With MACE-MPA-0 (machine-learned potential), we obtain for Cd4SSeTe2 [Pm] (at 1 GPa) a volume of 31.6 Å³/atom.

With r²SCAN, we obtain for HfZrTiS6 [P3m1] a volume of 18.5 Å³/atom.

With GGA-PBE, we obtain for rutile hafnium dioxide a volume of 12.5 Å³/atom. Experimentally, HfO2 (P21/c) has a volume of 11.53 Å³/atom (diffraction).

Calculations on WMoO6 [P4mm] (+2.4% biaxial strain in the (001) plane) with PET-OMat-S (machine-learned potential) yield a volume of 14.8 Å³/atom.

With PET-MAD-S 1.6 (machine-learned potential), we obtain for Ga3As2Sb [P3m1] (-1% biaxial strain parallel to (0001)) a volume of 24.4 Å³/atom.

Calculations on alpha-quartz germanium oxide with GGA-PBEsol yield a volume of 13.6 Å³/atom. Measurements on it find a volume of 13.54 Å³/atom (298 K, diffraction).

With GGA-PBEsol, we obtain for fcc scandium(II) hydride a volume of 8.8 Å³/atom. Experiment gives ScH2 (Fm-3m) a volume of 9.12 Å³/atom (diffraction).

With SevenNet-l3i5 (machine-learned potential), we obtain for AuGaAl [F-43m] a volume of 19.2 Å³/atom.

Calculations on Mg2ZnO3 [C2/m] (-1% biaxial strain parallel to (001)) with rigid-ion Morse (force field) yield a volume of 9.2 Å³/atom.

With r²SCAN, we obtain for MoP [P-6m2] (-1.6% biaxial strain in the (0001) plane) a volume of 14.1 Å³/atom. When unstrained MoP (P-6m2) is measured, the volume is 14.35 Å³/atom (diffraction).

With GGA-PBEsol, we obtain for SrMgS2 [P4/mmm] a volume of 22.7 Å³/atom.

With GFN1-xTB (tight binding), we obtain for SnSi5C6 [Cm] (+1.5% axial strain in the [001] direction) a volume of 11.7 Å³/atom.